With CHGNet 0.3.0 (machine-learned potential), we obtain for SiGe (P63/mmc) (remark: doubtful: it relaxed to a cell whose proportions differ from the given one's by over 8%) a volume per atom of 17.6 Å^3/atom.

Calculations on hcp cobalt metal with PET-OMat-S (machine-learned potential) yield a volume per atom of 10.8 Å^3/atom. Experimentally, it has a volume of 11.07 Å³/atom (diffraction).

Calculations on Lu6As2PSb3 (C2/m) with OFR2 yield a mean density of states in a window of roughly ±0.4 eV centred on E_F of 0.161 states/eV per atom.

Calculations on Hf2TaTiN2 (hafnium tantalum titanium nitride) (Amm2) with PBEsol yield a mean density of states in a window of roughly ±0.2 eV centred on E_F of 0.407 states/eV per atom, a free-carrier plasma energy averaged over all directions of 3.896 eV and a direction-averaged ρλ of 14.76 10⁻¹⁶ Ω m².

Calculations on MgZn2S3 (magnesium zinc sulfide) (P31m) with HSE06 yield a calculated band-gap energy of 3.65 eV.

Calculations on Pd5Ga (P-62m) with rSCAN yield a calculated band-gap energy of 0.00 eV.

With PBEsol, we obtain for In5As3Sb2 (Imm2) a Voigt–Reuss–Hill shear modulus of 23.78 GPa, an aggregate Young's modulus Y (VRH) of 61.50 GPa, a Hill-averaged Poisson ratio of 0.293, a Vickers hardness H_V from an empirical formula of 3.591 GPa, an aggregate compressional wave velocity V_P of 3.791 km/s and an isotropic aggregate V_S of 2.052 km/s.

With r2SCANh, we obtain for In3Ga5P2As6 (R3m) a calculated minimum vertical band gap of 0.813 eV.

With PBEsol+DMFT, we obtain for the Co-Ag-Zn compound CoAg3Zn4 (P4/mmm) a max. long-lived d moment (PM state) of 0.200 Bohr magnetons, a largest instantaneous d-electron local moment of 1.342 Bohr magnetons and a ratio of the quasiparticle effective mass to the band mass of 1.251.

Calculations on Cu2ZnSiSe2Te2 (Fmm2) (-1% uniaxial strain along [001]) with r2SCAN yield a calculated minimum vertical band gap of 0.464 eV.

Calculations on inverse perovskite La3InO with mBEEF yield a mean density of states in a window of roughly ±0.2 eV centred on E_F of 0.651 states/eV per atom.

With HSE06, we obtain for Nb2Pd (Fmmm) (+0.5% biaxial strain in the (100) plane) (remark: doubtful: differences from other cells or methods may come from unequal k-meshes, smearings or other settings; without LO-TO splitting) a maximum zone-center phonon frequency (no LO-TO splitting) of 231 cm⁻¹.

With r2SCAN, we obtain for WTaC2 (tungsten tantalum carbide) (P-3m1) (on the lattice of TiTaC2) a calculated band-gap energy of 0.00 eV.

Calculations on chromium disilicide (Fddd) (+3% biaxial strain in the (001) plane) with GAM yield a lowest optical phonon frequency at Γ (imaginary shown as negative) of 197.8 cm⁻¹.

With HSE06, we obtain for high-temperature Ru2Ge3 (-1.5% biaxial strain in the (001) plane) a volume per atom of 14.8 Å^3/atom. As measured, unstrained Ru2Ge3 (P-4c2) has a volume of 14.76 Å³/atom (diffraction).

With r2SCAN, we obtain for CaLaPt2As2 (calcium lanthanum platinum arsenide) (P-3m1) a calculated band-gap energy of 0.00 eV.

With r2SCAN+SOC, we obtain for CaCd2As2 (I4/mmm) (on the lattice of CaAg2As2) a mean density of states in a window of roughly ±0.2 eV centred on E_F of 0.201 states/eV per atom.

With HSE06, we obtain for the Ti-Ir-In compound Ti3Ir2In3 (P-62m) a mean density of states in a window of roughly ±0.2 eV centred on E_F of 0.173 states/eV per atom.

Calculations on Al3BP4 (P-4m2) with r2SCAN yield a volume per atom of 18.2 Å^3/atom.

Calculations on the Ti-Ta compound TiTa3 (P4/mmm) with r2SCAN yield a ρλ figure of merit for basal-plane transport of 5.073 10⁻¹⁶ Ω m² and a product of resistivity and electron mean free path along the c direction of 4.018 10⁻¹⁶ Ω m².

With HISS, we obtain for the Ca-La-Li compound CaLa2Li3 (P4/mmm) a calculated band-gap energy of 0.00 eV.

Calculations on L10 PdCu with WC (remark: doubtful: it includes the strain energy of another functional's geometry) yield an E − E(CsCl-type) of 0.82 meV atom⁻¹.

Calculations on the Ta-Ni compound TaNi3 (Pm-3n) with PBEsol yield a mean density of states in a window of roughly ±0.2 eV centred on E_F of 0.906 states/eV per atom.

Calculations on Sn5PbAs6 (tin lead arsenide) (Cm) (on the lattice of Sn5GeAs6) with rVV10 yield a lowest optical phonon frequency at Γ (imaginary shown as negative) of 32.84 cm⁻¹.

With PBEsol, we obtain for CuAgZnTiS4 (I-4) a bulk modulus of 80 GPa.

Calculations on Ni3Si (P63/mmc) with r2SCAN+SOC yield a mean density of states in a window of roughly ±0.2 eV centred on E_F of 0.578 states/eV per atom.

With r2SCAN, we obtain for Zr3IrCoNiAl3 (P-6) a mean density of states in a window of roughly ±0.2 eV centred on E_F of 0.476 states/eV per atom.

With HSE06, we obtain for Ti2PtAgAl2 (P-6m2) (remark: doubtful: it includes the strain energy of another functional's geometry) a formation enthalpy of -0.58 eV atom⁻¹.

Calculations on RaCaSe2 (radium calcium selenide) (R-3m) with HSE06 (remark: without LO-TO splitting) yield a maximum zone-center phonon frequency (no LO-TO splitting) of 198 cm⁻¹.

Calculations on Cr7Ge (chromium germanide) (Pm-3) (+1% biaxial strain in the (001) plane) with HSE06 yield a mean density of states in a window of roughly ±0.2 eV centred on E_F of 0.444 states/eV per atom, an energy relative to the unstrained structure of 4.267 meV atom⁻¹ and a mean biaxial stress (tension positive) of 5.926 GPa.

With HISS, we obtain for SnCdZnO3 (tin cadmium zinc oxide) (P-3m1) a bulk modulus of 147 GPa.

With r2SCAN+D3(BJ)-ATM, we obtain for Ba4Ta2O9 (P63/m) a static dielectric constant κ of 16.8.